DFT results

Q: What does r2SCAN meta-GGA give for orthorhombic SbB2NAs2 in Imm2, no. 44 (at 3 gigapascals)?
A: The mean density of states in a window of roughly ±0.2 eV centred on E_F is 0.219 states/eV per atom.

Q: What does HSE06@PBE give for monoclinic AlGa3Sb4 in Cm, no. 8?
A: The calculated minimum direct energy gap is 0.647 eV.

Task: estimate the r2SCAN+D3(BJ) result for monoclinic C2H4O2SSe in Pc, no. 7.
Answer: volume 11.5 Å³/atom
Experimentally, it has a volume of 11.87 Å³/atom (173 K, diffraction).

Task: estimate the HSE06 hybrid DFT result for triclinic CrInBF6 in P1, no. 1 (↑↑↓ spin order).
Answer: magnetization M 0.15 μ_B/atom

Task: estimate the DFT (PBEsol) result for trigonal CoFeSi in P3m1, no. 156 (+2% biaxial strain parallel to (11-20), zero out-of-plane strain).
Answer: mean density of states in a window of roughly ±0.2 eV centred on E_F 0.592 states/eV per atom, spin polarisation in the vicinity of the Fermi level -7.88 %, largest atomic spin magnetic moment 2.673 Bohr magnetons and mean in-plane normal stress in the tension-positive convention 9.653 GPa

Task: estimate the HSE06 hybrid DFT result for monoclinic Al4Cu2Pt in C2/m, no. 12.
Answer: formation energy per atom -0.36 eV atom⁻¹

Q: What does r2SCAN+SOC give for Hf4TaC5 in I4/m?
A: The formation energy per atom is -1.09 eV atom⁻¹.

Q: What does HSE06 hybrid DFT give for rhombohedral potassium hexafluorobismuthate(V) (KBiF6) in R-3, no. 148?
A: The lowest zone-center optical phonon frequency (negative if imaginary) is 60.12 cm-1.

Q: What does MACE-MPA-0 (machine-learned potential) give for TaWMo2C4 in P3m1?
A: The formation energy per atom is -0.13 eV atom⁻¹.

Task: estimate the rev-vdW-DF2 result for trigonal HfSn4S4Se6 in P3m1, no. 156 (same cell size and shape as Sn4GeS4Se6).
Answer: effective mass of electrons 0.39 m0

Q: What does rev-vdW-DF2 give for orthorhombic Pt4Zr2HfGe4 in Immm, no. 71 (remark: doubtful: the average over energy may be far from the value at the Fermi level itself, and can even change the other way)?
A: The mean density of states in a window of roughly ±0.4 eV centred on E_F is 0.365 states/eV per atom.

Task: estimate the PET-OMat-S (machine-learned potential) result for cubic SnNiFe in F-43m, no. 216.
Answer: formation energy per atom 0.05 eV atom⁻¹

Q: What does r2SCAN meta-GGA give for orthorhombic Ga6Co6Mn in Immm, no. 71?
A: The mean density of states in a window of roughly ±0.4 eV centred on E_F is 0.609 states/eV per atom, the spin polarisation in the vicinity of the Fermi level is -54.97 % and the largest atomic spin magnetic moment is 4.053 Bohr magnetons.

Task: estimate the TM result for orthorhombic silver aluminium oxide.
Answer: directionally averaged hole effective mass (harmonic mean) 2.367 m0

Q: What does DFT (PBEsol) give for Ni3Cd in I4/mmm?
A: The formation energy per atom is 0.13 eV atom⁻¹.

Task: estimate the r2SCAN meta-GGA result for tetragonal Pb4CdZnSr4O2S12 in P-4, no. 81.
Answer: arithmetic mean of the Voigt and Reuss shear moduli 18.02 GPa, Hill-averaged Young's modulus 47.11 GPa, C11 65.38 GPa, C12 33.33 GPa and C13 22.85 GPa